Simulation summary

Compound  Space group  experiment  Functional  Remark  Result
Pnma HfSi(210) on Pm-3m LuMg(100)  -  -  r²SCAN+rVV10  -  work of separation W_sep 2.63 J/m2; shortest distance across the interface 2.66 Å; contact potential difference Φ(film) − Φ(substrate) 0.967 eV
Cu3Au-type VIr3 (111)/orthorhombic Si2N2O (110) stack  -  -  r²SCAN+rVV10  this method failed a lab check: work of separation  work of separation W_sep 2.69 J/m2
YMg3Ga2  Immm, No. 71  -  r²SCAN  -  cell volume per atom 21.7 A^3/atom
P4mm PbTiO3(100) on R-3m Sr3V2O8(0001)  -  -  r²SCAN+rVV10  -  work of separation W_sep 1.21 J/m2; shortest distance across the interface 1.99 Å; interface dipole (ID) 2.25 eV
F-43m GaAs(110) on Fm-3m BaSe(100)  -  -  r²SCAN+rVV10 with HSE06 band edges  -  valence band discontinuity ΔE_v (positive if higher in the film) 0.770 eV; conduction band discontinuity ΔE_c (positive if higher in the film) -0.591 eV
body-centered cubic K (100)/tetragonal CuMnAs (001) stack  -  -  r²SCAN+rVV10  -  work of separation W_sep 0.977 J/m2; shortest distance across the interface 3.20 Å; contact potential difference Φ(film) − Φ(substrate) -3.16 eV
rhombohedral LaCuO2 (01-12) covered by hexagonal MoP (10-10)  -  -  r²SCAN+rVV10 with HSE06 band edges  this method failed a lab check: a barrier's change between two metals on one substrate  φ_Bn 3.05 eV; φ_Bp 0.771 eV
ZrB  R-3m  ZrB (cubic, Fm-3m): band gap = 0 eV (a metal, no gap)  r²SCAN  -  calculated energy gap 0.00 eV
tetragonal Sn (100)/NaCl-type InTe (100) stack  -  -  r²SCAN+rVV10  -  work of separation W_sep 0.670 J/m2; shortest distance across the interface 3.04 Å; contact potential difference Φ(film) − Φ(substrate) -0.328 eV
Fm-3m Au(110) on Ia-3 La2O3(110)  -  -  r²SCAN+rVV10 with HSE06 band edges  this method failed a lab check: a barrier's change between two metals on one substrate  φ_Bn 2.28 eV; φ_Bp 2.63 eV
Al0.4375Ga0.5625As/Ge on Ge(110)  -  -  HSE06+SOC  -  valence band discontinuity ΔE_v (positive if higher in the first layer) -0.875 eV; calculated band gap E_g of the first layer 1.92 eV; calculated band gap E_g of the second layer 0.716 eV
face-centered cubic Al (100)/hexagonal NiAs (10-11) stack, fit 3  -  -  r²SCAN+rVV10  -  work of separation W_sep 2.60 J/m2; shortest distance across the interface 2.29 Å; contact potential difference Φ(film) − Φ(substrate) -0.408 eV
Ca on InGaP2(001)  -  -  r²SCAN  -  areal energy density of the interface -3.22 J/m2
SrAs2P  C2/m  -  r²SCAN  -  cell volume per atom 24.5 A^3/atom
PbFCl-type LaSF (001)/orthorhombic CsPbBr3 (010) stack  -  -  r²SCAN+rVV10  -  work of separation W_sep 0.673 J/m2; shortest distance across the interface 2.74 Å; interface dipole (ID) -0.107 eV
Bi (01-12)/1L-WS2 contact  -  -  r²SCAN+rVV10  -  unrelaxed interfacial cleavage energy 0.339 J/m2; interface distance d 3.55 Å; WF of the contact 4.20 eV; change in E_vac after adding the 2D layer 0.173 eV
tetragonal Nb5Si3 (110)/orthorhombic YAlO3 (100) stack  -  -  r²SCAN+rVV10  this method failed a lab check: work of separation  work of separation W_sep 2.07 J/m2
Fm-3m HfO2(111) on P21 Te2O5(10-1)  -  -  r²SCAN+rVV10 with HSE06 band edges  -  valence band discontinuity ΔE_v (positive if higher in the film) 0.155 eV; conduction band discontinuity ΔE_c (positive if higher in the film) 2.25 eV
KBiF4(1 0 2)  P4/mmm, No. 123  -  r²SCAN  -  surface energy per unit area 0.36 J/m2
ZnTe (110) contacted by Ni2Si  -  -  r²SCAN  -  areal energy density of the interface 1.52 J/m2
tetragonal AlInAs2 (100) [zincblende (110)]/monoclinic HfO2 (111) interface  -  -  r²SCAN+rVV10 with HSE06 band edges  -  valence band discontinuity ΔE_v (positive if higher in the film) 3.74 eV; conduction band discontinuity ΔE_c (positive if higher in the film) -0.531 eV
Fm-3m RbH(110) on I-42d CuInS2(101)  -  -  r²SCAN+rVV10 with HSE06 band edges  -  valence band discontinuity ΔE_v (positive if higher in the film) -1.03 eV; conduction band discontinuity ΔE_c (positive if higher in the film) 1.68 eV
Ca0.5Sr0.5TiO3/NaNbO3 heterostructure, pseudomorphic on AgNbO3(001)  -  -  a dielectric-dependent hybrid+SOC  this method failed a lab check: barrier for electrons  conduction band discontinuity ΔE_c (positive if higher in the second layer) -0.474 eV
stannite CuZn2GaS4  -  volume = 19.03 Å³/atom (299 K, diffraction)  r²SCAN  -  cell volume per atom 19.1 A^3/atom